First-principles data

[HSE06 hybrid DFT] LiAgScAlSe4 (Ama2): calculated E_g = 1.32 eV
[DFT (PBEsol)] Zr4P3O (Cmmm), +1.2% shear strain between [001] and [010]: calculated E_g = 0.00 eV
[DFT-LDA] AgSbS2 (Pma2): calculated E_g = 0.00 eV [experiment: AgSbS2 (miargyrite, monoclinic, Cc): band gap = 1.72 eV (powder, diffuse reflectance spectroscopy)]
[HSE06 hybrid DFT] CoNi4Ag3 (Cmmm): calculated E_g = 0.00 eV
[rSCAN] Sc2Cu6Ge (C2/m), at 9 GPa: calculated E_g = 0.00 eV
[v2-sregTM] RnF3 (P2_1/c), on the lattice of XeF3: calculated E_g = 2.95 eV
[rMGGAC] PdNi2Si2 (I4/mmm): calculated E_g = 0.00 eV
[HSE06 hybrid DFT] CaSnCl4 (C2/m), +3.6% biaxial strain in the (100) plane: calculated E_g = 3.77 eV